InLuO3 in R32
functional: DFT-PBE
volume per atom: 13.7 Å³/atom

CuScGaC2 in P-4m2
functional: DFT (LDA)
calculated bandgap energy: 0.00 eV

ordered ScAl0.5Ga0.5O3 in R3, +1.2% (0001) biaxial strain
functional: DFT-HSE06
calculated min. direct gap: 5.929 eV

MnFeCo2 in P4/mmm
functional: PET-OMat-S (machine-learned potential)
lowest zone-center optical phonon frequency (negative if imaginary): 162.6 cm^-1

ordered PtNiGe0.5Si1.5 in Pm
functional: PET-OMat-S (machine-learned potential)
remark: without LO-TO splitting
highest optical phonon frequency at Γ: 382 cm^-1

Al2B3N4P in Imm2, +1.12% [001]/[100] shear strain
functional: PBE+D3
orientationally averaged effective hole mass (harmonic average): 0.425 m₀

Ba3Zr2HfO9 in P4/mmm
functional: SevenNet-0 (machine-learned potential)
volume per atom: 15.2 Å³/atom

Sc2Se2Te, two-dimensional crystal
functional: DFT (LDA)
orientationally averaged effective hole mass (harmonic average): 0.161 m₀
average in-plane Young's modulus of the sheet: 78.31 N/m

Hg2BiCl in R3m, at a pressure of 1 GPa
functional: DFT-PBE
density of states within about 0.2 eV of the Fermi energy: 0.197 states/eV per atom

Ta5MoC3N3 in Imm2
functional: PET-OMat-S (machine-learned potential)
formation energy from the elements: -0.67 eV atom⁻¹

CZTSe in Fmm2
functional: DFT-r2SCAN
lattice parameter a: 8.049 Å
b-axis length: 8.050 Å
unit-cell edge length c: 11.42 Å
mass per unit volume: 5.629 g cm⁻³
mean nearest-neighbor separation: 2.439 Å
experiment: Cu2ZnSnSe4 (I-4): density = 5.67 g/cm³

Hg2AuBi in F-43m
functional: DFT-PBE
volume per atom: 24.7 Å³/atom

14H-silicon carbide, +3% (0001) biaxial strain
functional: DFT-PBE
remark: doubtful
ΔE vs. the undeformed cell: 30.46 meV/atom

ordered W0.75Mo0.25O3 in Pmm2, -0.75% (100) biaxial strain
functional: HSE06@PBE
calculated bandgap energy: 2.00 eV

PtCo2Ge6 in Immm
functional: PET-OMat-S (machine-learned potential)
remark: without LO-TO splitting
highest optical phonon frequency at Γ: 235 cm^-1

rhombohedral perovskite potassium niobate
functional: rSCAN
remark: doubtful
orientationally averaged effective hole mass (harmonic average): 1.692 m₀

FeMnSSe in R3m, -2.4% biaxial strain in the (10-10) plane
functional: MACE-MPA-0 (machine-learned potential)
volume per atom: 17.1 Å³/atom

ordered Hf0.5Zr1.5Au3In3 in I-42m, -1.6% (001) biaxial strain
functional: PET-OMat-S (machine-learned potential)
volume per atom: 20.3 Å³/atom

perovskite NaWO3
functional: PET-MAD-S 1.6 (machine-learned potential)
volume per atom: 11.7 Å³/atom
experiment: volume = 11.41 Å³/atom (diffraction)

rock-salt sodium fluoride in Fm-3m, +2% (111) biaxial strain
functional: DFT-PBEsol
ε∞ (isotropic average): 1.879
directionally averaged long-wavelength refractive index: 1.371
birefringence Δn (ne − no): -0.004
experiment: unstrained NaF (Fm-3m): refractive index = 1.32; unstrained NaF (NaCl structure, Fm-3m): electronic permittivity = 1.74 (square of refractive index)

HfTa4NbC6 in P3m1, -2.4% strain applied along the [11-20] axis
functional: PET-OMat-S (machine-learned potential)
ΔE vs. the undeformed cell: 8.752 meV/atom
uniaxial stress σ (positive in tension): -10.38 GPa

MgZn2S3 in Imm2
functional: HSE06@PBE
calculated min. direct gap: 3.695 eV

LaNbO4 in I41/a
functional: SevenNet-l3i5 (machine-learned potential)
formation energy from the elements: -3.10 eV atom⁻¹

Mo3SnS4Se4 in Pmm2
functional: vdW-DF-cx
formation energy from the elements: -0.59 eV atom⁻¹